Computed values

Formula; Symmetry; experimental value; Theory; Remark; Result
InGaSnO5; Pnma; -; DFT-HSE06; -; "calculated Eg^dir 3.40 eV; calculated SOC-corrected band gap 3.36 eV"
Pb3O4; Pbam; "Pb3O4 (P42/mbc): band gap 2.1 eV (powder, optical); Pb3O4 (red lead, P42/mbc): density 9.09 g/cm³ (288 K)"; DFT-HSE06; -; "calculated Eg^dir 2.65 eV; calculated SOC-corrected band gap 2.00 eV; density 9.31 g/cc; E_compound − E_competing phases 54 meV/atom"
guanajuatite (bismuth(III) selenide); -; Bi2Se3 (R-3m): band gap 0.3 eV (298 K); DFT-HSE06; -; calculated Eg^dir 1.53 eV
Bi2O2(TeO3); Aem2; band gap 3.21 eV; DFT-HSE06; -; "calculated Eg^dir 3.14 eV; calculated SOC-corrected band gap 3.07 eV"
KHoO2; R-3m; -; DFT-HSE06; 4f levels left out; "calculated Eg^dir 5.67 eV; calculated SOC-corrected band gap 5.53 eV"
Ag2HgSnTe2Se2; P1; -; DFT-HSE06; -; "calculated Eg^dir 0.53 eV; calculated SOC-corrected band gap 0.38 eV"
Zn2SnGeP4; I-4; -; DFT-HSE06; -; "calculated Eg^dir 1.99 eV; calculated SOC-corrected band gap 1.88 eV; density 4.32 g/cc; E_compound − E_competing phases 7 meV/atom"
OsSbTe; P21/c; -; DFT-HSE06; -; calculated Eg^dir 1.79 eV